Calculated properties

Within r2SCAN, Sr2GaRuO6 (Fm-3m) is found to have an electron effective mass of 1.40 m0.
As measured, Na2S (Fm-3m) has a volume of 23.39 Å³/atom (diffraction). disodium sulfide (Na2S) (P6_3/mmc) was studied in r2SCAN, where its V/N equals 20.1 Å³/atom.